First-principles data

With r²SCAN+D3(BJ)-ATM, we obtain for BaCu2TiS3Se [P1] a formation energy of -1.31 eV per atom.
Calculations on Ag2ZnGa [I-4m2] with optB88-vdW yield a formation energy of 0.00 eV per atom.
With HSE06, we obtain for Ba4Au [Pm-3m] a volume of 57.8 Å³ per atom.
Calculations on Ag8SnGe3 [P1] with SevenNet-l3i5 (machine-learned potential) yield a formation energy of 0.09 eV per atom.
Calculations on Y3InZn2 [P4/mmm] with r2SCAN yield a volume of 23.9 Å³ per atom.
Calculations on SrIrCuZn [R3m] with PBEsol yield a formation energy of -0.16 eV per atom.
With PET-OMAD-S (machine-learned potential), we obtain for Pb4S2SeTe [P4mm] a volume of 28.6 Å³ per atom.
Calculations on SnCd2ZnO4 [Imma] with HSE06 yield a calculated smallest direct gap of 1.360 eV.
Calculations on Li2SiF6 [P-31m] with TM yield an electron effective mass of 0.69 electron masses.
Calculations on 2H-WS2 [P63/mmc] (+2.25% strain applied along the [11-20] axis) with vdW-DF-cx yield a volume of 17.9 Å³ per atom. In the lab, unstrained WS2 (P63/mmc) shows a volume of 17.68 Å³/atom (diffraction).
With r2SCAN, we obtain for TiNbZn [Imm2] a density of states within about 0.2 eV of the Fermi level of 0.609 states/eV per atom, a mean Fermi velocity of 3.678 10⁵ m/s, a Drude plasma energy (mean over directions) of 3.890 eV and a resistivity times mean free path, ρλ (mean over directions) of 13.59 10⁻¹⁶ Ω m².
Calculations on CaAl [Cmcm] (using the SrAl cell parameters) with MS1 (remark: doubtful: it relaxed to a cell whose proportions differ from the given one's by over 8%) yield a calculated band gap of 0.00 eV.
Calculations on MoAl [Fd-3m] with LDA yield a volume of 14.4 Å³ per atom.
Calculations on La6Sb3Se2S [C2/m] (+1.5% uniaxial strain along [010]) with PBEsol yield a lowest optical phonon at the zone centre (negative if imaginary) of 55.31 cm⁻¹.
Calculations on Ba2SrIn2As2P2 [Cm] with r2SCAN yield a formation energy of -1.03 eV per atom.
With r2SCAN, we obtain for NiRh2Zn3 [P4/mmm] a density of 10.01 g/cm³, a mean distance to the nearest neighbour of 2.533 Å, a lattice constant a of 2.960 Å, a lattice constant c of 8.721 Å and a mean distance from the Rh site to its 13 nearest neighbours of 2.714 Å.
With rVV10, we obtain for PdNO2Br6 [Cmmm] (P = 1.5 GPa) a volume of 24.1 Å³ per atom.
With PBEsol, we obtain for ZrNiCuSi2 [I-4m2] a bulk modulus of 174 GPa.
With vdW-DF2, we obtain for Li2TaNbO6 [Amm2] (-0.5% isotropic strain within the (001) plane) an energy relative to the unstrained cell of 0.305 meV/atom and a mean in-plane stress, positive in tension of -0.665 GPa.
Calculations on Al8P4As3Sb [P3m1] (-0.75% strain applied along the [11-20] axis) with r2SCAN yield a lattice constant a of 3.976 Å, a lattice constant c of 26.23 Å, a density of 3.190 g/cm³, a mean distance to the nearest neighbour of 2.411 Å, a shortest distance from Sb to its first shell of neighbours of 2.551 Å and a longest distance from Sb to its first shell of neighbours of 2.652 Å.
With PBEsol, we obtain for Pt3Al [Pm-3m] (+0.8% biaxial strain in the (110) plane) a density of states within about 0.2 eV of the Fermi level of 0.665 states/eV per atom, a mean Fermi velocity of 3.841 10⁵ m/s, an energy relative to the unstrained cell of 2.544 meV/atom and a mean in-plane stress, positive in tension of 3.462 GPa.
Calculations on CsRbS [R-3m] with PBEsol yield a static dielectric constant of 6.7.
With PET-MAD-S 1.6 (machine-learned potential), we obtain for hcp Ru [P63/mmc] (+1% strain applied along the [1-100] axis) an energy relative to the unstrained cell of 1.599 meV/atom and a uniaxial stress, positive in tension of 3.836 GPa.
Calculations on Al5As4Sb [I-4m2] with PET-OMat-S (machine-learned potential) yield a shear modulus (Hill average) of 36.59 GPa, a Young's modulus (Hill average) of 92.02 GPa, an elastic constant C11 of 118.8 GPa, an elastic constant C12 of 24.62 GPa, an elastic constant C13 of 46.32 GPa and an elastic constant C33 of 96.48 GPa.
Calculations on Be3ZnS3Se [R3m] with SOGGA11-X yield a calculated band gap of 4.50 eV.
Calculations on Pt2Al3 [P-3m1] with EAM (force field) yield a volume of 16.4 Å³ per atom.
Calculations on Li2SiO3 [Cmc21] with PBEsol+D3(BJ) yield a calculated band gap of 5.31 eV.
Calculations on SrErIr4 [F-43m] with PET-OMat-S (machine-learned potential) yield a formation energy of -0.52 eV per atom.
With mBEEF, we obtain for MgLa2SiO6 [I4/m] (-2.4% isotropic strain within the (001) plane) an energy relative to the unstrained cell of 14.85 meV/atom and a mean in-plane stress, positive in tension of -9.027 GPa.
Calculations on MgY2HfO6 [R-3] with HSEsol yield a calculated smallest direct gap of 6.148 eV, a hole mass (harmonic mean over directions) of 1.309 m_e, a shear modulus (Hill average) of 74.70 GPa, a Young's modulus (Hill average) of 185.2 GPa, an elastic constant C11 of 340.4 GPa and an elastic constant C12 of 128.8 GPa.
Calculations on CaMg2Bi2 [P-3m1] (+0.75% isotropic strain within the (0001) plane) with PET-OMAD-S (machine-learned potential) yield a volume of 29.8 Å³ per atom. Experiment gives unstrained CaMg2Bi2 (P-3m1) a volume of 29.57 Å³/atom (173 K, diffraction).
With HSE06+D3(BJ), we obtain for CuSiO3 [Pmma] (remark: not the ground state) a magnetic moment of 0.20 μB per atom.